* TiSiC2 (space group R3m, rhombohedral), -1% biaxial strain in the (0001) plane: SevenNet-l3i5 (machine-learned potential) volume per atom 11.6 A^3/atom
* Mg2HfO4 (space group C2/m, monoclinic): DFT (PBEsol) volume per atom 12.8 A^3/atom
* TiRhCu2 (space group P4/mmm, tetragonal): SG4 volume per atom 12.9 A^3/atom
* Sc6OsRu3Au2 (space group I4mm, tetragonal): PET-OMAD-S (machine-learned potential) volume per atom 16.8 A^3/atom
* InGaPAs (space group Pmm2, orthorhombic): PET-OMat-S+D3(BJ) (machine-learned potential) volume per atom 24.2 A^3/atom
* LaYSc2Ge2O10 (space group C2): MACE-MPA-0 (machine-learned potential) volume per atom 13.4 A^3/atom
* ScGa4AlP6 (space group P3m1, trigonal): HISS volume per atom 21.0 A^3/atom
* gallium orthotantalate (space group Cmmm, orthorhombic), +1% uniaxial strain along [010]: HSE06 hybrid DFT volume per atom 11.0 A^3/atom
* fluorite-type barium difluoride, started as C2/m: PET-MAD-S 1.6 (machine-learned potential) volume per atom 19.8 A^3/atom; vs experiment: volume 19.86 Å³/atom (diffraction)
* Mg3MoO6 (space group R3, rhombohedral): DFT (PBEsol) volume per atom 10.5 A^3/atom
* LaFBr2 (space group P63/mmc), -0.75% uniaxial strain along [11-20]: HSE06+D3 volume per atom 27.3 A^3/atom
* BiSbTe3 (space group P21/m, monoclinic): r2SCAN meta-GGA volume per atom 36.8 A^3/atom
* Ga3BP4 (space group R3m, rhombohedral): PET-MAD-S 1.6 (machine-learned potential) volume per atom 18.0 A^3/atom
* Mg2ZnC3N6 (space group C2/m): DFT-LDA volume per atom 10.5 A^3/atom
* BaSrIr4Ge4 (space group Cmmm, orthorhombic): r2SCAN meta-GGA volume per atom 20.1 A^3/atom
* SnSi2Ge (space group Imm2, orthorhombic): HSE06 hybrid DFT volume per atom 24.0 A^3/atom
* CaPdSi (space group P4/nmm, tetragonal): r2SCAN meta-GGA volume per atom 20.4 A^3/atom
* Ti2Pd (space group Fmmm): optB88-vdW volume per atom 16.1 A^3/atom; vs experiment: Ti2Pd (I4/mmm): volume 16.00 Å³/atom (diffraction)
* Pb3Sn3S4Se2 (space group P3m1): N12 volume per atom 26.1 A^3/atom
* YNbSe4 (space group I41/a, tetragonal): r2SCAN meta-GGA volume per atom 26.5 A^3/atom
* AuPdSb (space group P213): DFT (PBEsol) volume per atom 20.4 A^3/atom
* Ti4MoWC4 (space group Pm, monoclinic), -0.75% biaxial strain in the (001) plane: r2SCAN meta-GGA volume per atom 11.5 A^3/atom
* YPt2Al (space group R-3m, rhombohedral): r2SCAN meta-GGA volume per atom 19.1 A^3/atom
* yttrium orthoniobate (space group P2/c, monoclinic), +1.2% uniaxial strain along [100]: HSE06 hybrid DFT volume per atom 12.2 A^3/atom; vs experiment: unstrained YNbO4 (C2/c): volume 12.22 Å³/atom (diffraction)